r²SCAN predicts that BaSb5O8 (P4/m) has a density of states N(E) averaged over approximately EF ± 0.4 eV of 0.167 states/eV per atom.

optB88-vdW gives CrRh₂Pb (I4/mmm) a density of states N(E) averaged over approximately EF ± 0.4 eV of 0.635 states/eV per atom and a maximum site-projected spin moment of 2.934 μB.

WC predicts that AlIn (Amm2) has a density of states N(E) averaged over approximately EF ± 0.4 eV of 0.462 states/eV per atom.

DFT-LDA gives HfTiZr₂Se₂Te₆ (P1) a density of states N(E) averaged over approximately EF ± 0.4 eV of 0.366 states/eV per atom.

GGA-PBEsol predicts that Mn₃FePd₂Ni₆ (Pmm2) has a density of states N(E) averaged over approximately EF ± 0.4 eV of 1.057 states/eV per atom, an electron spin polarization in an energy window around EF of 10.37 % and a maximum site-projected spin moment of 3.372 μB.

GGA-PBEsol gives TiVB₂ (P2₁/c) a density of states N(E) averaged over approximately EF ± 0.4 eV of 0.428 states/eV per atom.

GGA-PBEsol predicts that Y₇LuC₃N (R3m) has a density of states N(E) averaged over approximately EF ± 0.4 eV of 0.794 states/eV per atom.

r²SCAN+D3(BJ) predicts that C₁₂H₁₂Br₄CuN₂ (P-1) has a density of states N(E) averaged over approximately EF ± 0.4 eV of 0.086 states/eV per atom.

MS-B86bl gives Hg₅CrNi₂O₈ (P4/mmm) a density of states N(E) averaged over approximately EF ± 0.4 eV of 0.179 states/eV per atom, an electron spin polarization in an energy window around EF of 3.23 % and a maximum site-projected spin moment of 2.855 μB.

GGA-PBEsol predicts that Fe₂Co₂Al₇ (C2/m) has a density of states N(E) averaged over approximately EF ± 0.4 eV of 0.605 states/eV per atom, an electron spin polarization in an energy window around EF of -14.22 % and a maximum site-projected spin moment of 0.947 μB.

DFT-LDA gives Fe₂CuPdTe₈ (C2/m) a density of states N(E) averaged over approximately EF ± 0.4 eV of 0.753 states/eV per atom, an electron spin polarization in an energy window around EF of -5.84 % and a maximum site-projected spin moment of 0.147 μB.

GGA-PBEsol predicts that Fe₁₀CoPd (C2/m) (-2% uniaxial deformation along [010]) has a density of states N(E) averaged over approximately EF ± 0.4 eV of 0.867 states/eV per atom, an electron spin polarization in an energy window around EF of -5.50 %, a maximum site-projected spin moment of 2.697 μB, a strain energy of 2.418 meV per atom and a σ (uniaxial, tension positive) of -3.433 GPa.

HSE06+D3(BJ) gives W₃NbS₆Te₂ (Imm2) a density of states N(E) averaged over approximately EF ± 0.4 eV of 0.220 states/eV per atom.

vdW-DF-cx gives VSe₅ (Cmcm) (spin-restricted) (remark: doubtful) a density of states N(E) averaged over approximately EF ± 0.4 eV of 0.474 states/eV per atom.

GGA-PBEsol predicts that TaRh₂ (I4₁/amd) has a density of states N(E) averaged over approximately EF ± 0.4 eV of 0.577 states/eV per atom and a ΔE relative to Pnma of -22.20 meV per atom.

LAK predicts that Hf₆NO (R-3) has a density of states N(E) averaged over approximately EF ± 0.4 eV of 0.418 states/eV per atom.

r²SCAN predicts that Y8Fe2InGa5 (I4/mmm) (on the lattice of Sc8Fe2InGa5) has a density of states N(E) averaged over approximately EF ± 0.4 eV of 0.414 states/eV per atom.

OFR2 gives HfTiNi (Pnma) (remark: doubtful: the average over energy may be far from the value at the Fermi level itself, and can even change the other way) a density of states N(E) averaged over approximately EF ± 0.4 eV of 0.915 states/eV per atom.

sX-LDA predicts that NbW₂AlC₂ (P6₃/mmc) (remark: doubtful: the average over energy may be far from the value at the Fermi level itself, and can even change the other way) has a density of states N(E) averaged over approximately EF ± 0.4 eV of 0.452 states/eV per atom.

vdW-DF gives Ir₆Zn₃Al₂Ga (Cmmm) a density of states N(E) averaged over approximately EF ± 0.4 eV of 0.274 states/eV per atom.

GGA-PBEsol gives NpGa₃ (P4/mmm) (remark: not the ground state) a density of states N(E) averaged over approximately EF ± 0.4 eV of 1.710 states/eV per atom and a maximum site-projected spin moment of 3.318 μB. When NpGa3 (Pm-3m) is measured, the ordered moment is 1.5 μB (for Np, Mössbauer spectroscopy).

optPBE-vdW gives IrNi₃Ge₂ (P3m1) a density of states N(E) averaged over approximately EF ± 0.4 eV of 0.601 states/eV per atom.

rev-vdW-DF2 gives MgLu₂B₆ (P6/mmm) (67% unlike-species pairs, P6/mmm ordering) a density of states N(E) averaged over approximately EF ± 0.4 eV of 0.257 states/eV per atom.

GGA-PBEsol gives HfMo₃Se₂Te₆ (P3m1) (+1.2% uniaxial deformation along [0001]) a density of states N(E) averaged over approximately EF ± 0.4 eV of 0.240 states/eV per atom.

HSE12 predicts that Fe₁₄AlGa (Cmmm) has a density of states N(E) averaged over approximately EF ± 0.4 eV of 0.287 states/eV per atom, an electron spin polarization in an energy window around EF of -35.70 % and a maximum site-projected spin moment of 3.010 μB.

GGA-PBEsol gives Cu₂STe (R3m) a density of states N(E) averaged over approximately EF ± 0.4 eV of 0.693 states/eV per atom.

r²SCAN predicts that Ti₂V₄MoWSi₄ (Cm) has a density of states N(E) averaged over approximately EF ± 0.4 eV of 0.666 states/eV per atom.

r²SCAN predicts that W₂CoRh (P1) has a density of states N(E) averaged over approximately EF ± 0.4 eV of 0.815 states/eV per atom.

r²SCAN gives RhSn₂ (Pnma) a density of states N(E) averaged over approximately EF ± 0.4 eV of 0.442 states/eV per atom.

r²SCAN+D4 gives C₁₄H₁₂N₂Se₄ (P-1) a density of states N(E) averaged over approximately EF ± 0.4 eV of 0.092 states/eV per atom.

r²SCAN predicts that Ba2Nb5O9 (P4/mmm) (+1.5% biaxial strain in the (100) plane) has a density of states N(E) averaged over approximately EF ± 0.4 eV of 0.180 states/eV per atom, a strain energy of 7.443 meV per atom and a mean biaxial stress (tension positive) of 5.742 GPa.

DFT-LDA gives IrF₂I₂ (Cmmm) a density of states N(E) averaged over approximately EF ± 0.4 eV of 0.303 states/eV per atom.